## MgSr (Pm-3m, no. 221)
PBE+SOC results
computed band gap E_g: 0.00 eV

## CdK4P2 (R-3m, no. 166)
PBE results
computed E_g^dir: 1.025 eV

## AlGaIn2O6 (Cm, no. 8), -2% equibiaxial strain in (001)
PBEsol results
electron band mass: 0.22 m₀

## Cd2OTe (P3m1, no. 156), 2 GPa
PBEsol+D3(BJ) results
DOS near E_F (about ±0.2 eV): 0.255 states/eV per atom

## MnSe (R-3m, no. 166), +1.5% equibiaxial strain in (0001)
r²SCAN results
maximum site-projected spin moment: 4.317 μB

## GeO2Zn (P-4m2, no. 115)
SevenNet-l3i5 (machine-learned potential) results
formation energy: -0.98 eV/atom

## C2Li3Si (Imm2, no. 44)
PBEsol results
remark: doubtful: it includes the strain energy of another functional's geometry
formation energy: 0.37 eV/atom

## Bi2O2Se (I4/mmm), -2.4% uniaxial strain along [001], other dimensions held
PBE+D3(BJ) results
computed E_g^dir: 1.491 eV

## AlAs4Ga4P (Cm, no. 8), +1.5% equibiaxial strain in (001)
PBEsol results
electron band mass: 0.05 m₀

## ZrTa (R-3m)
PBEsol results
average volume per atom: 19.9 A^3/atom

## wurtzite AlP (P63mc)
PET-OMat-S (machine-learned potential) results
lowest ω_opt(Γ) (< 0 if imaginary): 102.9 cm⁻¹

## lanarkite-type MoO5Pb2, uniaxial strain ∥ [100]: +3%
optB88-vdW results
average volume per atom: 18.4 A^3/atom
experiment: unstrained MoO5Pb2 (C2/m): volume = 16.98 Å³/atom (diffraction)

## AlInO3 (R32, no. 155), +1% equibiaxial strain in (10-10)
SevenNet-l3i5+D3(BJ) (machine-learned potential) results
average volume per atom: 10.8 A^3/atom

## ordered Mg0.5Zn0.5O (P3m1, no. 156), uniaxial ε_[1-100] = -1.5%, ε_⊥ = 0
PBE results
computed E_g^dir: 1.723 eV
experiment: Mg0.5Zn0.5O (alloy, P63mc): band gap = 4.5 eV (film)

## rhombohedral AlLaO3 (R-3c, no. 167), uniaxial strain ∥ [1-100]: +2.4%
LDA results
ε(0): 25.6
experiment: unstrained AlLaO3 (R-3c): static permittivity = 24 (single crystal, 300 K, at 10 GHz)

## In3La5 (P63/mcm, no. 193)
PBE results
remark: without LO-TO splitting
highest Γ-point phonon frequency: 116 cm⁻¹